DFT results

Calculations on bcc Nb with optB86b-vdW yield an incompressibility of 182 GPa. Measurements on it find a bulk modulus of 170.3 GPa (bcc).
Calculations on cubic PbGeO<sub>3</sub> in #221 with r2SCAN yield an incompressibility of 207 GPa. As measured, it has a bulk modulus of 196 GPa (powder, Birch-Murnaghan fit to diamond-anvil-cell P-V data).